Simulation summary

According to WC, BaLaV2O5 (P4/mmm) has a density of states within about 0.2 eV of the Fermi energy of 0.790 states/eV per atom, an electron spin polarization in an energy window around E_F of 68.56 % and a maximum spin magnetic moment on a single atom of 1.393 μB.
As measured, PbTiO3 (P4mm) has a volume of 12.63 Å³/atom (diffraction). At the PET-OMAD-S (machine-learned potential) level, monoclinic lead titanium oxide (#11) shows a mean atomic volume of 15.4 Å3/atom.
According to PBEsol, tetragonal AgHfSc₂ (#123) has a mean atomic volume of 20.7 Å3/atom.
Experimentally, GeO2 (P42/mnm) has an electronic permittivity of 4.1 (in the basal plane). Experimentally, GeO2 (amorphous) has a refractive index of 1.603 (at 656 nm). At the r²SCAN level, GeO2 (Pbca) shows a lowest optical-branch frequency at the BZ center (negative for an imaginary mode) of 130.8 cm^-1, a mean high-frequency relative permittivity of 3.935 and a direction-averaged n(0) of 1.984.
According to PBEsol, monoclinic Al₂ScYN₄ (#12) (remark: without LO-TO splitting) has a highest phonon wavenumber at q = 0 (without LO–TO splitting) of 666 cm^-1.
According to r²SCAN, monoclinic Hg₅ZnSe₂Te₄ (#8) (2 GPa) has a cell length a of 14.77 Å, a b lattice parameter of 4.428 Å, a c-axis length of 12.54 Å, a volumetric mass density of 7.778 g/cc, an average nearest-neighbor distance ⟨d_NN⟩ of 2.655 Å and a mean distance d_avg of the 4 nearest atoms from the Zn site of 2.581 Å.
At the HSE06+D3(BJ) level, monoclinic ordered YInSe₂.₅S₀.₅ (#8) (under uniaxial strain of -4.5% in the [001] direction, other dimensions fixed) shows a calculated electronic band gap of 1.42 eV.
At the PBEsol level, trigonal ordered Mg₁.₅Zn₀.₅IrSi (#156) shows a mean atomic volume of 15.9 Å3/atom.
Measurements on P3N5 (Imm2) at ambient pressure find a volume of 9.25 Å³/atom (diffraction). According to r²SCAN, gamma-triphosphorus pentanitride (8 GPa) has a mean atomic volume of 8.8 Å3/atom.
According to HSE06, rhombohedral AlGa₆P₅As₂ (#160) (remark: doubtful: it includes the strain energy of another functional's geometry) has a ΔH_f of -0.52 eV atom⁻¹.
When AgAlS2 (I-42d) is measured, the volume is 20.80 Å³/atom (diffraction). According to LDA, chalcopyrite silver aluminum disulfide has a mean atomic volume of 20.1 Å3/atom.
At the HSE06 level, tetragonal Na₂KSbO₄ (#121) shows a calculated minimum direct band gap of 4.494 eV.
According to r²SCAN, tetragonal Pd₃WTi₄ (#123) has a ΔH_f of -0.41 eV atom⁻¹.
According to r²SCAN, tetragonal Cs₂SeF₂Cl₄ (#139) (uniaxially strained by +2.25% along [110]) has a calculated electronic band gap of 2.81 eV.
According to HSE06, rhombohedral nickel carbodiimide (#166) (-4.5% (0001) biaxial strain, out-of-plane dimension fixed) (remark: doubtful: two programs disagree under PBEsol) has a maximum spin magnetic moment on a single atom of 1.612 μB, an energy relative to the unstrained structure of 33.93 meV atom⁻¹ and a direction-averaged in-plane stress σ_ip (positive for tension) of -13.24 GPa.
At the PBE0 level, orthorhombic ordered Rb₀.₅K₀.₂₅Na₀.₂₅AuSe₀.₅S₀.₅ (#44) (remark: doubtful: the cell and its end members may not have kept one structure) shows a ΔH_mix relative to RbKAu₂SeS (Amm2) and RbNaAu₂SeS (Amm2) of 3.709 meV atom⁻¹.
According to PBEsol, orthorhombic ordered Mg₀.₇₅Cd₀.₂₅O (#44) has an aggregate shear-wave velocity V_S of 3.297 km/s and an elastic-constant Debye temperature T_D of 478.5 K.
At the PBEsol level, monoclinic ordered Sr₂Cd₀.₅Hg₀.₅As₂ (#8) shows an aggregate shear-wave velocity V_S of 2.114 km/s and an elastic-constant Debye temperature T_D of 230.4 K.
At the PET-OMat-S (machine-learned potential) level, tetragonal RbK₂PS₄ (#121) shows a mean atomic volume of 32.2 Å3/atom.
At the LDA level, Cu3Ag (I4/mmm) (remark: doubtful: it includes the strain energy of another functional's geometry) shows a ΔH_f of 0.09 eV atom⁻¹.
According to PBEsol, rhombohedral Lu₄Ba₃O₉ (#155) (+2% (0001) biaxial strain) has a lowest optical-branch frequency at the BZ center (negative for an imaginary mode) of 24.38 cm^-1, a mean high-frequency relative permittivity of 4.387, a direction-averaged n(0) of 2.095 and a linear birefringence (e-ray index minus o-ray index) of 0.030.
According to MACE-MPA-0 (machine-learned potential), cubic AlCuNiTa (#216) has a longitudinal sound velocity v_l (polycrystalline) of 5.305 km/s, an aggregate shear-wave velocity V_S of 2.515 km/s and an elastic-constant Debye temperature T_D of 353.2 K.
According to r²SCAN, rhombohedral BiLi₂CsBr₆ (#148) (-1% (10-10) biaxial strain) has a calculated minimum direct band gap of 3.857 eV.
According to PBEsol, ScZrRuPt (F-43m) (+1% biaxial strain in the (001) plane) (remark: without LO-TO splitting) has a highest phonon wavenumber at q = 0 (without LO–TO splitting) of 261 cm^-1.
According to HSE06, trigonal AlMn₂Si₂ (#164) (remark: not the ground state) has a lowest optical-branch frequency at the BZ center (negative for an imaginary mode) of 70.43 cm^-1.
Experimentally, SiC (P63mc) has a volume of 10.36 Å³/atom (6-layer polytype, diffraction). According to r²SCAN, 6H-SiC (P63mc) has a mean atomic volume of 10.3 Å3/atom.
According to rVV10, CaMgZn2Al (I-4m2) has a ΔH_f of -0.24 eV atom⁻¹.
At the PBEsol level, triclinic ordered Si₀.₂₅Ge₀.₇₅O₂ (#1) shows a highest zone-center phonon frequency of the computed cell of 1030 cm^-1 and a ΔH_mix relative to GeO₂ (Ama2) and SiO₂ (Ama2) of 7.027 meV atom⁻¹.
According to PBEsol, orthorhombic ordered HfSn₀.₅Si₀.₅O₄ (#35) (remark: without LO-TO splitting) has a highest phonon wavenumber at q = 0 (without LO–TO splitting) of 813 cm^-1.
According to PBEsol, rhombohedral calcium silicofluoride (#148) has a bulk modulus B_0 of 10 GPa.
According to HSE06, rhombohedral PbIn₂BaCl₆ (#146) has a bulk modulus B_0 of 13 GPa.
According to MACE-MPA-0 (machine-learned potential), tetragonal CuMo₄Nb₃ (#139) has a bulk modulus B_0 of 215 GPa.